Simulation summary

1. D019 Ni$_{3}$In, at 16 GPa: LDA magnetization M 0.06 μ_B/atom
2. intermetallic ZrGaAl$_{2}$ [P4/mmm]: HSE06 lowest optical-branch frequency at the BZ center (negative for an imaginary mode) 137.8 1/cm
3. intermetallic Ru$_{2}$Ag$_{2}$Co [R3m], spins parallel: WC magnetization M 0.32 μ_B/atom
4. intermetallic Fe$_{5}$GaCd$_{2}$ [P4/mmm]: PBEsol volume per atom 13.5 Å³/atom
5. intermetallic ZrNbIr$_{10}$ [C2/m]: r2SCAN Debye characteristic temperature from elastic data 422.4 K
6. strontium antimonide SrSb$_{2}$ [P2$_{1}$/m]: HSE06 calculated energy gap 0.00 eV
7. 3R-silver gallium oxide: LDA bulk modulus K 171 GPa; vs experimental value: bulk modulus = 172 GPa (delafossite, powder, high-pressure X-ray diffraction)
8. intermetallic MnFe$_{5}$In$_{4}$ [P4/mmm]: PET-OMat-S (machine-learned potential) formation energy per atom 0.27 eV atom⁻¹
9. LaY$_{2}$RhPd$_{2}$Al$_{3}$ [Amm2], -3% uniaxial strain along [001]: r2SCAN volume per atom 20.2 Å³/atom
10. LaAuOS [Cmme]: mBEEF (remark: doubtful: it includes the strain energy of another functional's geometry) formation energy per atom -2.21 eV atom⁻¹
11. C$_{6}$H$_{6}$BIO$_{2}$ [P$\bar{1}$], at 1 GPa: r2SCAN CBM effective mass 1.83 m_0
12. elpasolite cesium silver antimony chloride: HSE06 calculated E$_{g}$ (direct) 3.263 eV
13. Ge$_{6}$Se$_{5}$Te [C2/m]: r2SCAN volume per atom 23.4 Å³/atom
14. NbPdSi [Pnma], +2% uniaxial strain along [100]: PET-MAD-S 1.6 (machine-learned potential) strain energy 2.959 meV/atom, tension-positive uniaxial stress 3.140 GPa
15. Hf$_{2}$Ir$_{2}$CoNiAl$_{2}$ [P$\bar{4}$m2], +2% uniaxial strain along [100], other dimensions held: PBEsol+DMFT largest paramagnetic-state d-shell local moment at long times 0.762 μB, maximum short-time (τ = 0) d-shell moment 1.541 μB, m*/m$_{band}$ 1.895
16. TeSe$_{3}$O$_{8}$ [Pm]: HSE06+D3(BJ) calculated E$_{g}$ (direct) 4.810 eV, median energy of optical excitations 8.130 eV
17. intermetallic MnCo$_{5}$Ga$_{2}$ [I4/mmm], +2% biaxial strain in the (110) plane: PET-OMat-S (machine-learned potential) strain energy 5.116 meV/atom, half-trace of the in-plane stress tensor (compression negative) 3.523 GPa
18. C$_{6}$H$_{4}$ClNO [P2$_{1}$], at 1.5 GPa: M06-HF calculated E$_{g}$ (direct) 9.161 eV
19. intermetallic MnCo$_{2}$Al [Pm$\bar{3}$m]: WC magnetization M 1.02 μ_B/atom; vs experimental value: MnCo2Al (B2, Pm-3m): saturation moment per atom = 0.72 μB (film, 298 K, Brillouin light scattering)
20. Sr$_{3}$Ga$_{3}$Ge$_{2}$TaO$_{14}$ [P321]: r²SCAN+D3(BJ) CBM effective mass 0.46 m_0
21. zirconium iridium silicide ZrIrSi [P2$_{1}$/m]: TM density of states N(E) averaged over approximately E$_{F}$ ± 0.4 eV 0.549 states/eV per atom
22. orthorhombic germanium monoselenide, -1.5% biaxial strain in the (001) plane: LMBJ calculated E$_{g}$ (direct) 1.154 eV; vs experimental value: unstrained GeSe (Pnma): smallest direct gap = 1.15 eV (single crystal, room-temperature absorption)
23. AlB$_{5}$N$_{5}$Sb [P$\bar{6}$m2]: rev-vdW-DF2 calculated energy gap 0.00 eV
24. VSn$_{2}$S$_{2}$Se$_{4}$ [C2/m]: r²SCAN+rVV10 density ρ 5.212 g/cm3, mean distance to the closest neighbouring atom 2.556 angstrom, cell length a 13.65 angstrom, unit-cell parameter b 3.630 angstrom, c-axis lattice parameter 8.894 angstrom, lattice angle β of the conventional cell 104.9 degrees
25. calcium cobalt rhodium phosphide CaCoRh$_{4}$P$_{2}$ [Immm]: r2SCAN volume per atom 14.6 Å³/atom
26. PtSbS [P2$_{1}$3], at 6 GPa: LDA volume per atom 18.4 Å³/atom
27. In$_{3}$PAs$_{2}$ [P4/mmm], on the lattice of In3PSb2: HSE06 density of states N(E) averaged over approximately E$_{F}$ ± 0.2 eV 0.498 states/eV per atom
28. PdAu [R-3m], +1.5% biaxial strain in the (11-20) plane: r2SCAN density of states N(E) averaged over approximately E$_{F}$ ± 0.2 eV 0.618 states/eV per atom, average electron speed at the Fermi level 5.287 10⁵ m/s, strain energy 5.283 meV/atom, half-trace of the in-plane stress tensor (compression negative) 3.379 GPa
29. magnesium scandium telluride MgSc$_{2}$Te$_{4}$ [R$\bar{3}$m]: PET-MAD-S 1.6+D3(BJ) (machine-learned potential) bulk modulus K 32 GPa
30. Co$_{4}$SiGe [Pmc2$_{1}$]: PBEsol density of states N(E) averaged over approximately E$_{F}$ ± 0.4 eV 1.071 states/eV per atom, spin polarization ratio near the Fermi energy -8.25 %, maximum site-projected spin moment 0.391 μB
31. AgInS2 [Pna21]: RS-DDH calculated E$_{g}$ (direct) 1.460 eV, median energy of optical excitations 6.275 eV; vs experimental value: band gap = 1.98 eV (300 K, polarized electroreflectance)
32. lithium titanium niobium oxide Li$_{2}$Ti$_{3}$NbO$_{8}$ [P4$_{3}$32]: PBEsol formation energy per atom -2.80 eV atom⁻¹